DFT results

crystal	symmetry	system	method	remark	result	experiment
B1 LaAs	-	-	PET-OMAD-S (machine-learned potential)	-	bulk modulus 79 GPa	bulk modulus = 92 GPa
trigonal ZnCaSe2	P3m1, No. 156	-	PBEsol	-	volume 27.9 Å³ per atom	-
ScInN2	P-4m2	+0.5% biaxial strain in the (001) plane	PBEsol	-	theoretical smallest direct gap 1.933 eV	-
cubic SnAgNi2	Fm-3m, No. 225	-	PBEsol	without LO-TO splitting	top optical phonon 209 cm⁻¹	-
ε-FeSi	P213	-	PBEsol	without LO-TO splitting	top optical phonon 482 cm⁻¹	highest zone-centre phonon = 436 cm⁻¹ (cubic B20, Raman scattering)
cubic BiCoTi	F-43m, No. 216	-	PBEsol	-	elastic constant C44 48.39 GPa; Poisson's ratio (Hill average) 0.310; longitudinal speed of sound in a polycrystal 4.674 km/s; transverse speed of sound in a polycrystal 2.451 km/s; elastic Debye temperature 314.1 K	-
tetragonal TiSiC2	P-4m2, No. 115	-	LDA	-	energy of formation -0.01 eV per atom	-
AlB2-type VB2	P6/mmm, No. 191	-	PBE	-	volume 7.9 Å³ per atom	volume = 7.93 Å³/atom (295 K, diffraction)
Sc2GaN3	P-3m1	-	PBEsol on HSE06 bands with spin–orbit coupling	-	electron mobility at 300 K (mean over directions) 376.3 cm²/(V s); electron mobility at 300 K (in the basal plane) 383.0 cm²/(V s); electron mobility at 300 K (along c) 362.8 cm²/(V s); hole mobility at 300 K (mean over directions) 209.9 cm²/(V s); hole mobility at 300 K (in the basal plane) 89.06 cm²/(V s); hole mobility at 300 K (along c) 451.5 cm²/(V s)	-
Ge2SiC	P-4m2	-2% uniaxial strain along [001]	r²SCAN	-	volume 16.2 Å³ per atom	-
tetragonal Ag2Y	I4/mmm, No. 139	-	PBEsol	-	density of states within about 0.2 eV of the Fermi level 0.409 states/eV per atom; mean Fermi velocity 5.721 10⁵ m/s; shear modulus (Hill average) 33.25 GPa; Young's modulus (Hill average) 88.58 GPa; elastic constant C11 105.5 GPa; elastic constant C12 79.98 GPa	-
rutile GeO2	-	(001) in-plane biaxial strain of -1.5%	PBEsol	-	elastic constant C33 527.5 GPa; elastic constant C44 151.2 GPa; energy relative to the unstrained cell 5.120 meV/atom; mean in-plane stress, positive in tension -5.832 GPa; Poisson's ratio (Hill average) 0.276; longitudinal speed of sound in a polycrystal 8.382 km/s	unstrained GeO2 (P42/mnm): C33 = 599.4 GPa (single crystal, ultrasonics), C44 = 161.5 GPa (single crystal, ultrasonics); unstrained GeO2 (rutile, P42/mnm): longitudinal speed of sound = 8.56 km/s (298 K); unstrained GeO2 (tetragonal, P42/mnm): Poisson's ratio = 0.26